[PET-OMat-S (machine-learned potential)] WP [P-6m2], +1.5% biaxial strain in the (0001) plane: cell volume per atom = 14.9 Å3/atom [expt.: unstrained WP (Pnma): volume = 14.39 Å³/atom (diffraction)]
[r2SCAN] full-Heusler TiCo2Sn: density of states within about 0.2 eV of the Fermi energy = 0.209 states/eV per atom, avg. Fermi velocity vF = 4.531 10⁵ m/s, spin polarization near the Fermi level = 98.88 %, largest on-site spin moment = 1.240 Bohr magnetons [expt.: ordered moment = 1.03 μB (for Co, Moment per Co)]
[r2SCAN] HfSnS4 [I2_12_12_1]: cell volume per atom = 24.5 Å3/atom
[LDA] GeSi5 [I-4m2]: cell volume per atom = 19.9 Å3/atom
[PBE] Na3LiBrCl3 [Ima2]: me* = 0.47 mₑ
[r2SCAN] MgZn4O5 [R3m]: hole effective mass (harmonic mean over directions) = 0.715 mₑ
[PBE+D3(BJ)] SnSi4C7 [P-6]: calculated band gap Eg = 0.24 eV
[SevenNet-0 (machine-learned potential)] rock-salt InN, +1.5% biaxial strain in the (001) plane: lowest q = 0 optical phonon frequency ν_opt (minus sign if imaginary) = 188.6 1/cm
[SevenNet-0 (machine-learned potential)] B6P3AsSb2 [Pm] (remark: without LO-TO splitting): highest phonon wavenumber at q = 0 (without LO–TO splitting) = 674 1/cm
[SCAN] Ti3MoSi8 [C222]: density of states within about 0.4 eV of the Fermi energy = 0.321 states/eV per atom
[PET-MAD-S 1.6 (machine-learned potential)] ZrTi3Si4 [Pm]: cell volume per atom = 15.6 Å3/atom
[PBE] YAlO3 [R-3c], started as R3c: cell volume per atom = 10.4 Å3/atom [expt.: YAlO3 (P63/mmc): volume = 12.34 Å³/atom (diffraction)]